Sc₂C₃N₆ (space group R3̄c), Pb substituting for Sc, 1/8 substitution
functional: DFT (r2SCAN)
a: 6.040 Å
lattice parameter c: 29.11 Å
average nearest-neighbor distance at the 6-coordinate dopant site: 2.435 Å
relative change in volume per atom: 3.277 %

Na₂H₄NiSe₂O₁₀ (space group P1̄), Te substituting for Se, 1/4 substitution
functional: hybrid DFT (HSE06)
a: 5.574 Å
cell length b: 6.031 Å
lattice parameter c: 7.318 Å
average nearest-neighbor distance at the 4-coordinate dopant site: 1.812 Å
relative change in volume per atom: 2.280 %

Mo₁₅Ta (space group Pm3̄m), W substituting for Mo (site 2 of 4), 1/30 substitution
functional: DFT (r2SCAN)
a: 6.319 Å
average nearest-neighbor distance at the 8-coordinate dopant site: 2.734 Å
relative change in volume per atom: 0.051 %

TiZr₅N₆ (space group C2/m), Hf substituting for Zr (site 1 of 3), 1/15 substitution
functional: DFT (r2SCAN)
a: 5.550 Å
cell length b: 9.621 Å
lattice parameter c: 5.558 Å
average nearest-neighbor distance at the 6-coordinate dopant site: 2.242 Å
relative change in volume per atom: -0.181 %

In6AlP3As4 (space group Cm), Si substituting for As (site 4 of 4), 1 in 12
functional: DFT (PBEsol)
a: 6.672 Å
cell length b: 3.861 Å
lattice parameter c: 22.83 Å
average nearest-neighbor distance at the 6-coordinate dopant site: 2.797 Å
relative change in volume per atom: -0.191 %

BiNiLa (space group F4̄3m)
functional: DFT (r2SCAN)
a: 6.705 Å

VTe₂H (space group R3m)
functional: HSE06+D3
a: 3.401 Å
lattice parameter c: 21.74 Å
density ρ: 7.027 g/cm^3
average distance from each atom to its closest neighbor: 2.324 Å
mean interlayer spacing ⟨d⟩: 7.246 Å

Sn₄Cu₂Ni (space group C2/m)
functional: DFT (r2SCAN)
a: 12.37 Å
cell length b: 4.142 Å
lattice parameter c: 5.359 Å
density ρ: 8.275 g/cm^3
average distance from each atom to its closest neighbor: 2.585 Å
lattice angle β of the conventional cell: 105.1 deg

Sc4RhPd3 (space group P4/mmm), In substituting for Pd (next to 6 Pd and 8 Sc), 1 in 12
functional: DFT (r2SCAN)
a: 3.255 Å
lattice parameter c: 13.44 Å
average nearest-neighbor distance at the 14-coordinate dopant site: 3.090 Å
relative change in volume per atom: 1.505 %

NbAs (space group I41md), Cd substituting for As, 1 in 18
functional: DFT (r2SCAN)
a: 3.474 Å
lattice parameter c: 11.78 Å
average nearest-neighbor distance at the 6-coordinate dopant site: 2.757 Å
relative change in volume per atom: 1.053 %

Nb2GaN (space group P63/mmc), Zn substituting for Ga, 12.5% Zn
functional: DFT (PBEsol)
a: 3.116 Å
lattice parameter c: 13.25 Å
average nearest-neighbor distance at the 12-coordinate dopant site: 2.962 Å
relative change in volume per atom: -0.075 %

Zn₃CdO₄ (space group Pm), Cu substituting for Cd (site 2 of 2), 1/4 substitution
functional: DFT (r2SCAN)
a: 5.731 Å
cell length b: 3.275 Å
lattice parameter c: 10.68 Å
average nearest-neighbor distance at the 4-coordinate dopant site: 1.993 Å
relative change in volume per atom: -2.139 %

Li₂K₂SSe (space group P4mm)
functional: DFT (r2SCAN)
a: 4.404 Å
lattice parameter c: 7.094 Å

Ni₃RuLa₂As₄ (space group C222)
functional: DFT (r2SCAN)
a: 5.985 Å
cell length b: 5.987 Å
lattice parameter c: 9.677 Å

Al₅Ir (space group I4/mcm)
functional: DFT (r2SCAN)
a: 6.420 Å
lattice parameter c: 9.660 Å

Al₃Ga₄Ba (space group P4/mmm), Sn substituting for Al (8-fold site), 1/12 substitution
functional: DFT (r2SCAN)
a: 4.769 Å
lattice parameter c: 7.749 Å
average nearest-neighbor distance at the 8-coordinate dopant site: 2.828 Å
relative change in volume per atom: 2.147 %

AuZr₂C (space group P2₁/m)
functional: DFT (r2SCAN)
a: 3.277 Å
cell length b: 4.697 Å
lattice parameter c: 8.811 Å

MnP-type PdSi (space group Pnma)
functional: DFT (r2SCAN)
a: 5.608 Å
cell length b: 3.435 Å
lattice parameter c: 6.129 Å
density ρ: 7.568 g/cm^3
average distance from each atom to its closest neighbor: 2.439 Å
min. internuclear distance: 2.439 Å
measured: a = 5.599, b = 3.381, c = 6.133 Å (diffraction, on the paper's own axes), density 7.62 g/cm³ (MnP type, X-ray density)

AlGa₃As₂Sb₂ (space group Amm2), Ge substituting for As (next to 2 Al and 2 Ga), with 12.5% germanium
functional: DFT (r2SCAN)
a: 4.179 Å
cell length b: 8.361 Å
lattice parameter c: 11.83 Å
average nearest-neighbor distance at the 4-coordinate dopant site: 2.457 Å
relative change in volume per atom: 0.084 %

Ti₂CaO₄ (space group Cmcm), Sb substituting for Ti, 1/12 substitution
functional: DFT (r2SCAN)
a: 3.081 Å
cell length b: 9.841 Å
lattice parameter c: 10.19 Å
average nearest-neighbor distance at the 6-coordinate dopant site: 2.272 Å
relative change in volume per atom: 3.294 %

SnPt₆Zr (space group P4/mmm), Hf substituting for Zr, 1/4 substitution
functional: DFT (r2SCAN)
a: 4.017 Å
lattice parameter c: 8.071 Å
average nearest-neighbor distance at the 12-coordinate dopant site: 2.823 Å
relative change in volume per atom: -0.143 %

Sr3ScRhO6 (space group R-3c), Ba substituting for Sr, 1 in 12
functional: DFT (r2SCAN)
a: 9.729 Å
lattice parameter c: 11.06 Å
average nearest-neighbor distance at the 8-coordinate dopant site: 2.705 Å
relative change in volume per atom: 1.194 %

Nb4W3 (space group R-3m)
functional: DFT (r2SCAN)
a: 4.575 Å
lattice parameter c: 19.58 Å

NbSc₃O (space group R3̄m)
functional: DFT (r2SCAN)
a: 6.259 Å
lattice parameter c: 7.664 Å

Ga₂Pt₄HfY (space group P6̄m2)
functional: DFT (r2SCAN)
a: 4.304 Å
lattice parameter c: 8.909 Å
density ρ: 13.79 g/cm^3
average distance from each atom to its closest neighbor: 2.664 Å
min. internuclear distance: 2.568 Å

KHO (space group P2₁/c)
functional: DFT (r2SCAN)
a: 5.605 Å
cell length b: 3.966 Å
lattice parameter c: 7.843 Å
density ρ: 2.286 g/cm^3
average distance from each atom to its closest neighbor: 1.538 Å
lattice angle β of the conventional cell: 110.8 deg
measured: a = 5.947 Å (77 K, neutron powder diffraction, on the paper's own axes); KHO (α, P21/m): density 2.12 g/cm³ (298 K)

Ca4AuGa3 (space group Pmm2)
functional: DFT (r2SCAN)
a: 4.142 Å
cell length b: 4.409 Å
lattice parameter c: 11.31 Å

ZnCd₅S₅Te (space group P3m1)
functional: DFT (r2SCAN)
a: 4.173 Å
lattice parameter c: 20.59 Å

wurtzite InN (space group P63mc), Nb substituting for In, 1 in 18
functional: DFT (r2SCAN)
a: 3.550 Å
lattice parameter c: 5.751 Å
average nearest-neighbor distance at the 4-coordinate dopant site: 1.971 Å
relative change in volume per atom: 0.621 %

Cu₂GeS₃ (space group Imm2), Ag substituting for Ge, 1/5 substitution
functional: DFT (r2SCAN)
a: 3.729 Å
cell length b: 11.13 Å
lattice parameter c: 5.330 Å
average nearest-neighbor distance at the 4-coordinate dopant site: 2.466 Å
relative change in volume per atom: 0.713 %

AlTi₂O (space group P6₃/mmc)
functional: DFT (r2SCAN)
a: 2.896 Å
lattice parameter c: 14.15 Å

Mn2ZrGe2, (100) film, about 8 Å thick (on the ordered crystal's own axes)
functional: DFT (PBEsol)
a: 3.751 Å
cell length b: 10.65 Å
average distance from each atom to its closest neighbor: 2.460 Å
thickness t measured between outermost atomic centres: 5.961 Å